Calculated properties

Compound  Symmetry  Functional  Remark  V/N [Å³ per atom]  experiment
SnSe$_{2}$ (tin diselenide)  #122  MACE-MPA-0 (machine-learned potential)  doubtful: it relaxed to a cell whose proportions differ from the given one's by over 8%  32.3  SnSe2 (P-3m1): volume 25.64 Å³/atom (diffraction)